We ran B3LYP on Ba2In2O5 (space group Ima2) (+1.2% uniaxial strain along [100]) and found that its computed VBM–CBM gap is 2.49 eV. When Ba2In2O5 (Ima2) is measured, the optical gap is 2.94 eV (at an unstated temperature, by diffuse reflectance spectroscopy, on a polycrystal). We ran HSEsol on Ti$_3$Rh (space group Fm-3m, cubic) (remark: not the ground state) and found that its computed VBM–CBM gap is 0.00 eV. We ran evGW0@r2SCAN on MgZrIrGa (space group F-43m) and found that its computed VBM–CBM gap is 1.42 eV. When Sc$_2$Se$_3$ (space group C2/c, monoclinic) is calculated with DFT (PBEsol), the computed VBM–CBM gap is 0.35 eV. As measured, Sc2Se3 (Fddd) has a band gap of 2.13 eV. When BSeCl (space group Amm2) is calculated with MGGAC, the computed VBM–CBM gap is 2.97 eV. We ran DFT (r2SCAN) on ordered Sc$_{0.75}$In$_{0.25}$N (space group Pm-3m, cubic) (uniaxial ε_[111] = -3%, ε$_⊥$ = 0) and found that its computed VBM–CBM gap is 0.73 eV. We ran r2SCAN+SOC on Ba$_2$MgIn$_3$ (space group Cm, monoclinic) and found that its computed VBM–CBM gap is 0.00 eV. We ran HLE17 on stannite Cu2GeS4Zn (space group I-42m) (ε_[001] = +1.6%, uniaxial) and found that its computed VBM–CBM gap is 1.14 eV. Experiment gives unstrained Cu2GeS4Zn (stannite, I-42m) a band gap of 2.25 eV (300 K, direct). We ran PBEsol+DMFT on TiRuCoP$_2$ (space group I-4m2, tetragonal) and found that its computed VBM–CBM gap is 0.00 eV. We ran hybrid DFT (HSE06) on Rb$_2$KInIBr$_3$ (space group Pm, monoclinic) and found that its computed VBM–CBM gap is 3.90 eV. We ran hybrid DFT (HSE06) on AgAlSiSe$_4$ (space group I-4, tetragonal) (uniaxial strain ∥ [001]: -2%) and found that its computed VBM–CBM gap is 2.83 eV. We ran rMS-RPBEl on Pd5GaP (space group P4/mmm) and found that its computed VBM–CBM gap is 0.00 eV. We ran DFT (PBEsol) on Ge$_4$Sn$_2$SeTe$_5$ (space group P3m1, trigonal) and found that its computed VBM–CBM gap is 0.35 eV. When W2TaSi6 (space group Fmmm) is calculated with HISS, the computed VBM–CBM gap is 0.00 eV. We ran r2SCAN+rVV10 on Co$_2$NiZnN (space group P4/mmm, tetragonal) and found that its computed VBM–CBM gap is 0.00 eV. When Ac$_4$N$_2$S$_3$ (space group C2/m, monoclinic) is calculated with r2SCANh, the computed VBM–CBM gap is 2.15 eV.